Computed values

Task: estimate the WC result for Ga1 In3 O1 (Pm-3m).
Answer: volume per atom 21.2 Å³/atom

Q: What does SevenNet-0 (machine-learned potential) give for Lu2 O7 Ta1 Y1 (Cmcm)?
A: The volume per atom is 12.9 Å³/atom.

Q: What does DFT-r2SCAN give for Cu2MnGeS4 (I-42m) (+1% biaxial strain in the (001) plane)?
A: The volume per atom is 19.1 Å³/atom.

Task: estimate the MACE-MPA-0 (machine-learned potential) result for Ag3 Ge1 S4 (Pmn21).
Answer: volume per atom 23.1 Å³/atom

Task: estimate the DFT-r2SCAN result for ordered ZnSe0.5Te0.5 (R3m) (R3m order with 50% unlike pairs).
Answer: volume per atom 25.6 Å³/atom

Q: What does PET-OMat-S (machine-learned potential) give for Al2 C2 Cr3 Mo1 (P3m1) (+0.5% biaxial strain in the (10-10) plane)?
A: The volume per atom is 11.8 Å³/atom.

Task: estimate the DFT-r2SCAN result for Mg1 Pb2 S1 Se2 (I4mm).
Answer: volume per atom 26.0 Å³/atom

Task: estimate the CHGNet 0.3.0 (machine-learned potential) result for monoclinic Pt3Si (+0.75% biaxial strain in the (001) plane).
Answer: volume per atom 15.3 Å³/atom

Q: What does PET-MAD-S 1.6 (machine-learned potential) give for Pd9AgBi2 (P4/mmm) (at 4 GPa)?
A: The volume per atom is 16.2 Å³/atom.

Q: What does DFT-PBEsol give for Ag1 Ba1 Bi1 Te3 (P21/m)?
A: The volume per atom is 33.3 Å³/atom.

Q: What does MS-PBEl give for O1 P3 Zr4 (Cmmm)?
A: The volume per atom is 17.0 Å³/atom.

Q: What does DFT-r2SCAN give for Ag2 Cu9 Ni3 Zn1 (Cm)?
A: The volume per atom is 12.2 Å³/atom.

Task: estimate the DFT-PBEsol result for Ge4 Ni3 Tl1 Y2 (P-4m2).
Answer: volume per atom 17.1 Å³/atom

Task: estimate the DFT-PBEsol result for ordered Mg0.2Cd0.8S0.6Te0.1Se0.3 (Pm) (at 6 GPa).
Answer: volume per atom 23.9 Å³/atom

Task: estimate the DFT (LDA) result for shandite-type Co3Sn2S2.
Answer: volume per atom 14.7 Å³/atom
As measured, it has a volume of 15.54 Å³/atom (diffraction).

Task: estimate the MACE-MPA-0+D3(BJ) (machine-learned potential) result for Br2 Ge1 I1 (C2/m).
Answer: volume per atom 38.6 Å³/atom